DFT results

Ba2VRuO6 (P4/mmm) | r²SCAN (remark: doubtful: it includes the strain energy of another functional's geometry) | formation energy from the elements -2.50 eV per atom
Sr3Nb2TiO9 (P-3m1) | PBEsol | lattice parameter along the a axis 5.625 angstrom | length of lattice vector c 6.896 angstrom | ρ_calc 5.630 g/cc | mean NN distance 2.145 angstrom | minimum first-shell distance around O 1.972 angstrom | longest O bond length in the first coordination shell 2.009 angstrom
In4PAs2Sb (Pm), -3% axial strain in the [010] direction | LDA | longest In bond length in the first coordination shell 2.763 angstrom | mean strain normal to the load axis 0.837 %
Ta (Fm-3m) | CHGNet 0.3.0 (machine-learned potential) | cell volume per atom 18.8 Å^3/atom [observed: Ta (P-421m): volume = 18.41 Å³/atom (diffraction)]
alpha-LiH2N (I-4) | r²SCAN (remark: without LO-TO splitting) | highest Γ-point phonon frequency 3508 1/cm [observed: highest zone-centre phonon = 3332 cm⁻¹ (asymmetric N-H stretch)]
OsPAs (Pmn2_1), at p = 6 GPa | PBE | frequency of the lowest Γ-point optical mode (negative values denote imaginary frequencies) 138.0 1/cm
Cu2AuSn (F-43m) | PET-MAD-S 1.6 (machine-learned potential) (remark: without LO-TO splitting) | highest Γ-point phonon frequency 146 1/cm
AlB3N3P (Pmm2) | PBE+D3(BJ) | Hill-averaged shear modulus G_H 61.23 GPa | Hill Young's modulus E_H 153.4 GPa | Hill-averaged Poisson ratio 0.253